Computed values

Compound & Space group & Method & Result & experiment \\
\hline
BaPb2O3 & R-3m & r²SCAN & magnetic moment 0.00 μB/atom & - \\
TaRuSb & F-43m & PBEsol, fully quasi-harmonic & mean linear thermal expansion at 300 K in the full quasi-harmonic approximation by PBEsol 5.9 10⁻⁶/K & - \\
CaMgRhH6 & F-43m & isotropic Eliashberg theory in r2SCAN & superconducting temperature by isotropic Eliashberg theory in r2SCAN 41.6 K & - \\
L12 YPt3 & Pm-3m & r²SCAN & volume 17.2 Å³/atom & volume 16.84 Å³/atom (diffraction) \\